Q: What does PBEsol give for Sn$_7$S$_2$Se$_2$Te$_3$ in No. 12?
A: The enthalpy of formation is -0.37 eV/atom.

Task: estimate the HSE06 result for W$_2$Al$_2$S$_5$O$_3$ in No. 1.
Answer: ΔE$_{mix}$ vs. P21/c WAlO$_4$ and P21/c WAlS$_4$ 44.67 meV atom⁻¹

As measured, LuVO4 (I41/amd) at ambient pressure has a volume of 12.80 Å³/atom (298 K, diffraction).
Task: estimate the r²SCAN result for scheelite-type LuVO4 in I41/a (at 20 GPa).
Answer: atomic volume 10.3 A^3/atom

Q: What does PBE0+SOC give for B$_3$As$_2$Sb in No. 115?
A: The atomic volume is 14.9 A^3/atom.

Q: What does OFR2 give for Ga2Al3PBi4 in R3m (on the lattice of Ga2Al3PSb4)?
A: The density of electronic states g(E) within roughly 0.2 eV on either side of the Fermi level is 0.041 states/eV per atom.

Task: estimate the HSE06 result for MgPb$_5$SSe$_5$ in No. 10 (+4.5% biaxial strain in the (001) plane).
Answer: calculated E$_g$^dir 0.885 eV, energy relative to the unstrained structure 23.88 meV atom⁻¹ and average in-plane stress (tensile positive) 2.931 GPa

Task: estimate the r²SCAN result for LaCu$_2$P$_2$ in No. 164.
Answer: ρλ figure of merit for c-axis transport 13.73 10⁻¹⁶ Ω m²

Task: estimate the PBEsol+D3(BJ)+SOC result for In$_2$Al$_2$PAs$_3$ in No. 25.
Answer: calculated bandgap energy 0.95 eV

Q: What does optB88-vdW give for Cu$_2$SnBr$_6$ in No. 148 (at 4 GPa)?
A: The lowest optical phonon frequency at Γ (imaginary shown as negative) is 56.69 cm^-1.

In experiments on SiC (hexagonal, P63mc), the density is 3.17 g/cm³ (single crystal).
Task: estimate the r²SCAN result for B1 SiC.
Answer: mass density 4.072 g cm⁻³, nearest-neighbor distance averaged over all atoms 2.015 Å, unit-cell parameter a 4.029 Å and d$_{min}$(Si–any atom) 2.015 Å

Task: estimate the r²SCAN result for Mg$_4$TaNbN$_6$ in No. 8 (at 5 GPa).
Answer: unit-cell parameter a 6.350 Å, unit-cell parameter b 10.45 Å, c 4.294 Å, mass density 5.305 g cm⁻³, nearest-neighbor distance averaged over all atoms 1.993 Å and min. Nb–1NN distance 1.906 Å

Task: estimate the PBEsol result for AgCuZnSiSe$_4$ in No. 82 (-0.5% biaxial strain in the (100) plane).
Answer: energy relative to the unstrained structure 0.245 meV atom⁻¹ and average in-plane stress (tensile positive) -0.356 GPa

Q: What does DSH give for TiSe$_2$I$_2$ in No. 12?
A: The calculated E$_g$^dir is 2.126 eV.

Q: What does PBEsol give for Ti$_2$MoSn in No. 40?
A: The bulk modulus is 157 GPa.

Task: estimate the r2SCAN+rVV10 result for Ag$_3$TiF$_7$ in No. 160 (+2% uniaxial strain along [11-20], other dimensions held).
Answer: calculated E$_g$^dir 1.980 eV

Measurements on AlN (wurtzite, P63mc) at ambient pressure find a thermal conductivity of 2.5 W/(cm K) (single crystal, 300 K), a thermal conductivity of 260 W/(m K) and a thermal conductivity of 285 W/(m K) (300 K, highest measured value).
Task: estimate the PBEsol result for AlN in No. 136 (at 6 GPa).
Answer: lowest optical phonon frequency at Γ (imaginary shown as negative) 131.9 cm^-1, mean κ$_{lat}$ (T = 300 K) 229.6 W m-1 K-1, phonon thermal conductivity κ$_{ph}$ in the plane normal to c at 300 K 198.3 W m-1 K-1, c-axis lattice thermal conductivity at 300 K 292.2 W m-1 K-1 and isotopically pure lattice thermal conductivity κ$_{pure}$ at 300 K, averaged over x, y and z 229.8 W m-1 K-1

Q: What does r²SCAN give for half-Heusler TiCoAs (at 16 GPa)?
A: The unit-cell parameter a is 5.429 Å, the mass density is 7.545 g cm⁻³, the nearest-neighbor distance averaged over all atoms is 2.351 Å, the min. Co–1NN distance is 2.351 Å, the longest Co bond length in the first coordination shell is 2.351 Å and the volume change is -7.316 %.

Q: What does mBEEF give for Ac$_2$NSeI in No. 12?
A: The m$_e$* is 0.45 mₑ.

Task: estimate the DD-RSH-CAM result for TiW$_2$O$_8$ in No. 12.
Answer: calculated E$_g$^dir 4.842 eV

Q: What does PBEsol give for Sc$_3$GaN$_4$ in No. 12 (remark: without LO-TO splitting)?
A: The maximum zone-center phonon frequency (no LO-TO splitting) is 642 cm^-1.

Task: estimate the PBEsol result for SrCa$_2$Cu in No. 99.
Answer: C$_{13}$ 15.24 GPa, C$_{33}$ 34.16 GPa, C$_{44}$ 14.18 GPa, Drude plasma energy ħω_p averaged over directions 3.490 eV, ħω_p,ab 3.337 eV and Drude ħω_p (c-axis component) 3.779 eV

Q: What does PET-OMat-S (machine-learned potential) give for Ta$_5$Fe in No. 123 (+2.4% biaxial strain in the (100) plane, other dimensions held) (remark: without LO-TO splitting)?
A: The maximum zone-center phonon frequency (no LO-TO splitting) is 196 cm^-1.

Task: estimate the PBEsol result for CsAlTe2 in I4/mcm.
Answer: lowest optical phonon frequency at Γ (imaginary shown as negative) 43.61 cm^-1, mean κ$_{lat}$ (T = 300 K) 1.380 W m-1 K-1, phonon thermal conductivity κ$_{ph}$ in the plane normal to c at 300 K 0.658 W m-1 K-1, c-axis lattice thermal conductivity at 300 K 2.825 W m-1 K-1 and isotopically pure lattice thermal conductivity κ$_{pure}$ at 300 K, averaged over x, y and z 1.390 W m-1 K-1

Q: What does PBEsol give for ScCu$_2$Sn$_3$ in No. 191 (on the lattice of ScCu2Al3) (remark: without LO-TO splitting)?
A: The maximum zone-center phonon frequency (no LO-TO splitting) is 410 cm^-1.

Task: estimate the LDA result for Lu2IrNi3 in R-3m.
Answer: atomic volume 14.4 A^3/atom

Task: estimate the RS-DDH result for CaB2SiO6 in R-3 (+2% biaxial strain in the (11-20) plane, other dimensions held).
Answer: calculated bandgap energy 9.32 eV

Task: estimate the LDA result for NbNiSn in No. 216 (remark: without LO-TO splitting).
Answer: maximum zone-center phonon frequency (no LO-TO splitting) 228 cm^-1

Q: What does PBEsol give for Pb$_2$CdSnTe$_4$ in No. 160?
A: The mass density is 7.712 g cm⁻³, the nearest-neighbor distance averaged over all atoms is 3.121 Å, the unit-cell parameter a is 4.463 Å, the c is 43.30 Å and the avg. NN distance at the Te site (6 neighbors) is 3.147 Å.

Task: estimate the r²SCAN result for rhombohedral LaCuO$_3$.
Answer: density of electronic states g(E) within roughly 0.4 eV on either side of the Fermi level 0.242 states/eV per atom

Q: What does LDA give for SnPt$_2$S$_4$Se$_2$ in No. 156?
A: The m$_e$* is 0.48 mₑ.

Q: What does r2SCAN0 give for Ba$_5$Se$_4$Te in No. 87 (on the lattice of Sr5Se4Te)?
A: The calculated E$_g$^dir is 3.163 eV.

Q: What does PBEsol give for VCrPt$_4$ in No. 47 (-1.5% uniaxial strain along [010])?
A: The lowest optical phonon frequency at Γ (imaginary shown as negative) is 75.71 cm^-1.